{"formula": "Ba2F2ClI", "sg": "P4mm", "case": "+1% uniaxial strain along [110]", "xc": "GGA-PBEsol", "remark": "without LO-TO splitting", "top zone-centre optical mode [1/cm]": 273}
{"formula": "LaScO3", "sg": "P3m1", "xc": "SevenNet-0 (machine-learned potential)", "remark": "without LO-TO splitting", "top zone-centre optical mode [1/cm]": 589}
{"formula": "BiSbSe3", "case": "2D sheet", "xc": "GGA-PBEsol", "remark": "without LO-TO splitting", "top zone-centre optical mode [1/cm]": 201}
{"formula": "SrTiO3", "sg": "P4mm", "case": "on the lattice of BaTiO3", "xc": "r2SCAN meta-GGA", "remark": "without LO-TO splitting", "top zone-centre optical mode [1/cm]": 589, "experiment": "unstrained SrTiO3 (cubic perovskite, Pm-3m): highest zone-centre phonon = 544 cm⁻¹ (single crystal, 300 K, infrared ellipsometry)"}
{"formula": "rock-salt NaBr", "xc": "PBE+D3", "remark": "without LO-TO splitting", "top zone-centre optical mode [1/cm]": 126, "experiment": "NaBr (Fm-3m): highest zone-centre phonon = 135 cm⁻¹ (film, far-infrared transmission)"}
{"formula": "ScCu2InO4", "sg": "P-3m1", "case": "-1% biaxial strain in the (0001) plane", "xc": "MACE-MPA-0 (machine-learned potential)", "remark": "without LO-TO splitting", "top zone-centre optical mode [1/cm]": 682}
{"formula": "Pb2SnNb3O9", "sg": "P-3m1", "xc": "GGA-PBEsol", "remark": "without LO-TO splitting", "top zone-centre optical mode [1/cm]": 670}
{"formula": "LiFeN", "sg": "P6_3mc", "case": "-0.75% uniaxial strain along [0001]", "xc": "GGA-PBEsol", "remark": "without LO-TO splitting", "top zone-centre optical mode [1/cm]": 751}